First-principles data

compound & symmetry & system & functional & remark & result & lab value \\
\hline
Ti2Rh2CoCuAl2 & P-4m2 & - & PBEsol & - & shear modulus (Hill average) 73.95 GPa; Young's modulus (Hill average) 196.2 GPa; elastic constant C11 309.2 GPa; elastic constant C12 98.43 GPa; elastic constant C13 160.5 GPa; elastic constant C33 241.2 GPa & - \\
CaHgSn intermetallic & P6$_{3}$/mmc, no. 194 & - & PBEsol & - & density of states within about 0.2 eV of the Fermi level 0.350 states/eV per atom & - \\
AlLiSiGeO$_{6}$ & P2, no. 3 & -0.5% equibiaxial strain in (010) & LAK & - & volume 13.8 Å³/atom & - \\
palladium tin telluride Pd$_{5}$SnTe$_{2}$ & I4/mmm, no. 139 & (001)-plane biaxial strain: +2%, cell clamped out of plane & OFR2 & - & computed band gap 0.00 eV & - \\
fluorite-type PbO$_{2}$ & - & at a pressure of 3 GPa & LDA & - & volume 11.9 Å³/atom & PbO2 (P42/mnm) at ambient pressure: volume = 13.88 Å³/atom (diffraction) \\
Pb5S6 & C2/m & - & r²SCAN & - & volume 27.1 Å³/atom & - \\
FePd$_{4}$Ni$_{4}$ intermetallic & C2/m, no. 12 & - & r²SCAN & - & density of states within about 0.2 eV of the Fermi level 0.891 states/eV per atom; spin polarisation near the Fermi level -75.36 %; largest spin moment on one atom 3.455 μB & - \\
Mg3VNi4 & R-3m & - & PBEsol & - & formation energy -0.09 eV/atom & - \\
Co$_{2}$NiIn$_{3}$ intermetallic & P4/mmm, no. 123 & - & PET-OMat-S (machine-learned potential) & - & formation energy 0.06 eV/atom & - \\
titanium niobium gallium carbide TiNb$_{5}$Ga$_{2}$C$_{2}$ & Amm2, no. 38 & - & HSE06 & - & volume 14.6 Å³/atom & - \\
Gd$_{2}$B$_{3}$C$_{2}$ & Cmmm, no. 65 & uniaxially strained by +0.75% along [001] & HSEsol & - & computed band gap 0.00 eV & - \\
HgZnCuBSe$_{4}$ & I-4, no. 82 & uniaxially strained by -0.5% along [100] & PBEsol & - & volume 20.5 Å³/atom & - \\
GeSi12C & R3m & +1.5% biaxial strain in the (0001) plane & WC & - & density of states within about 0.4 eV of the Fermi level 0.060 states/eV per atom & - \\
Ba$_{2}$NaO$_{6}$Cl & Fm-3m, no. 225 & - & PBEsol & - & Poisson's ratio (Hill average) 0.262; longitudinal speed of sound in a polycrystal 5.480 km/s; transverse speed of sound in a polycrystal 3.111 km/s; elastic Debye temperature 440.2 K & - \\
MnNiSeS & Pmm2 & +1% uniaxial strain along [010] & rev-vdW-DF2 & - & computed band gap 0.00 eV & - \\
cadmium zinc telluride Cd$_{3}$Zn$_{5}$Te$_{8}$ & R3m, no. 160 & - & bond-order (force field) & without LO-TO splitting & highest zone-center phonon frequency 232 cm-1 & - \\